Q: What does TM give for SrAgPdGe2 in I-4m2?
A: The density of states within about 0.2 eV of the Fermi level is 0.470 states/eV per atom.

Task: estimate the HISS result for monoclinic NiC2N2SeS in Cm, #8 (+3% uniaxial strain along [010], other dimensions held).
Answer: net magnetic moment 0.29 μB/atom

Task: estimate the DFT-PBEsol result for InGa3PSb3 in P3m1 (-3% uniaxial strain along [1-100]).
Answer: density of states within about 0.2 eV of the Fermi level 0.096 states/eV per atom, energy relative to the unstrained cell 5.514 meV/atom and uniaxial stress, positive in tension -2.124 GPa

Q: What does DFT-PBEsol give for monoclinic ThCs2Cl4IBr in Cm, #8?
A: The mean electronic relative permittivity is 3.139 and the long-wavelength refractive index (mean over directions) is 1.772.

Task: estimate the DFT-r2SCAN result for Ta2NbPd in P4/mmm.
Answer: formation energy -0.11 eV/atom

Q: What does MACE-MPA-0 (machine-learned potential) give for monoclinic Cd2KCsOSe2 in Cm, #8?
A: The shear modulus (Hill average) is 9.79 GPa, the Young's modulus (Hill average) is 24.44 GPa, the highest zone-centre vibration of the computed cell is 506.0 cm⁻¹, the energy of mixing from Cs2Cd2OSe2 and K2Cd2OSe2 in the C2/m structure is 4.871 meV/atom, the Poisson's ratio (Hill average) is 0.247 and the longitudinal speed of sound in a polycrystal is 2.513 km/s.

Task: estimate the DFT-PBEsol result for ThSi2-type YSi2 in I41/amd, #141 (+3% uniaxial strain along [100]) (remark: without LO-TO splitting).
Answer: highest zone-center phonon frequency 435 cm-1

Task: estimate the SevenNet-0 (machine-learned potential) result for orthorhombic NaSe3 in Imm2, #44.
Answer: volume 27.0 Å³/atom

Task: estimate the DSH result for tetragonal Al2BAs3 in I-4m2, #119 (+1.5% biaxial strain in the (001) plane).
Answer: theoretical smallest direct gap 1.540 eV

In the lab, ZnO (P63mc) shows a thermal conductivity of 54 W/(m K) (300 K, handbook value), a thermal conductivity of 60 W/(m K) (wurtzite, in the basal plane) and a thermal conductivity of 54 W/(m K) (single crystal, along c, 300 K).
Q: What does DFT-PBEsol give for wurtzite ZnO in P63mc, #186?
A: The lowest optical phonon at the zone centre (negative if imaginary) is 94.81 cm⁻¹, the mean lattice thermal conductivity at 300 K is 47.20 W/(m K), the lattice thermal conductivity across the c axis at 300 K is 45.03 W/(m K), the lattice thermal conductivity along the c axis at 300 K is 51.55 W/(m K) and the mean lattice thermal conductivity at 300 K with a single isotope of each element is 52.54 W/(m K).

Q: What does DFT-r2SCAN give for rhombohedral Fe5V3 in R32, #155 (remark: doubtful)?
A: The density is 7.302 g/cm³, the mean distance to the nearest neighbour is 2.366 Å, the lattice constant a is 6.503 Å, the lattice constant c is 8.049 Å and the mean distance from the V site to its 14 nearest neighbours is 2.687 Å.

Q: What does DFT-PBEsol give for tetragonal PtMg2SrGe in I4mm, #107?
A: The density of states within about 0.2 eV of the Fermi level is 0.460 states/eV per atom, the shear modulus (Hill average) is 26.91 GPa, the Young's modulus (Hill average) is 70.43 GPa, the elastic constant C11 is 95.35 GPa, the elastic constant C12 is 29.97 GPa and the elastic constant C13 is 50.82 GPa.

Task: estimate the DFT-r2SCAN result for rhombohedral B5P3NSb in R3m, #160.
Answer: density 3.965 g/cm³, mean distance to the nearest neighbour 1.885 Å, lattice constant a 3.224 Å, lattice constant c 39.45 Å and mean distance from the N site to its 4 nearest neighbours 1.839 Å

Q: What does r2SCAN-L give for Hf2ZrCuN in P4/mmm?
A: The density of states within about 0.2 eV of the Fermi level is 0.453 states/eV per atom.

Q: What does LAK give for ZnTi3C2 MAX phase?
A: The volume is 12.9 Å³/atom.

Task: estimate the DFT-PBEsol result for LuHfZr2N in P4/mmm (remark: without LO-TO splitting).
Answer: highest zone-center phonon frequency 490 cm-1